Simulation summary

According to PET-OMAD-S (machine-learned potential), Ga2AlBAs4 [I-42m] has an atomic volume of 20.1 Å^3/atom.

According to PBEsol, rutile SnO2 [P4_2/mnm] (under 5 GPa) has an atomic volume of 11.9 Å^3/atom. When SnO2 (P42/mnm) at ambient pressure is measured, the volume is 11.97 Å³/atom (diffraction).

According to OFR2, TiIr7 [Fm-3m] has an atomic volume of 14.1 Å^3/atom.

At the MACE-MPA-0 (machine-learned potential) level, SnSi6C [P-42m] (+1.2% isotropic strain within the (001) plane) shows an atomic volume of 18.9 Å^3/atom.

According to GFN1-xTB (tight binding), Al3GaP3Sb [Cm] (ε_[010] = -3%, uniaxial) has an atomic volume of 22.1 Å^3/atom.

According to BEEF-vdW, Bi2Cs2O5 [P1] has an atomic volume of 25.2 Å^3/atom.

At the PET-OMAD-S+D3(BJ) (machine-learned potential) level, Hg4CdSe5 [I-4m2] shows an atomic volume of 27.8 Å^3/atom.

According to r2SCAN, ScCaBa2Sb2 [P-4m2] has an atomic volume of 35.2 Å^3/atom.